Computed values

## AlN, -1% uniaxial deformation along [0001]
HSE06 hybrid DFT results
theoretical energy band gap: 5.6 eV
measured: unstrained AlN (P63mc): band gap = 6.0 eV (direct)

## AuGaNi2 (No. 123)
HISS results
theoretical energy band gap: 0.0 eV

## Mg2SrZn2 (No. 139)
WC results
theoretical energy band gap: 0.0 eV

## K2NaNbSe4 (I-42m)
AM05 results
theoretical energy band gap: 1.5 eV

## Be5Se2Te3 (No. 119), at 6 GPa
HSE06 hybrid DFT results
theoretical energy band gap: 2.4 eV

## GeO6SnZn2 (No. 146)
DFT (PBEsol) results
theoretical energy band gap: 1.8 eV

## CuGa2Pd4Sc (No. 123)
HSE06 hybrid DFT results
theoretical energy band gap: 0.0 eV

## Ga5P2Sb3 (No. 119), in the unit cell of Al5P2Sb3
HSEsol results
theoretical energy band gap: 0.7 eV
measured: GaP0.40Sb0.60 (alloy, zinc blende, F-43m): band gap = 1.04 eV (film, 300 K, spectroscopic ellipsometry)

## ClN2Na2 (No. 12)
HSE06 hybrid DFT results
theoretical energy band gap: 0.0 eV

## Al2BaTe4 (No. 97)
DD-RSH-CAM results
theoretical energy band gap: 2.5 eV

## CaMoO4 (No. 13)
DD-PBE0+SOC results
theoretical energy band gap: 5.2 eV
measured: CaMoO4 (tetragonal scheelite, I41/a): band gap = 4.5 eV (single crystal, optical absorption)

## Au2HgS3SiTe (No. 8), (001) biaxial strain, ε_∥ = +2.25%, ε_⊥ = 0
DFT (PBEsol) results
theoretical energy band gap: 0.0 eV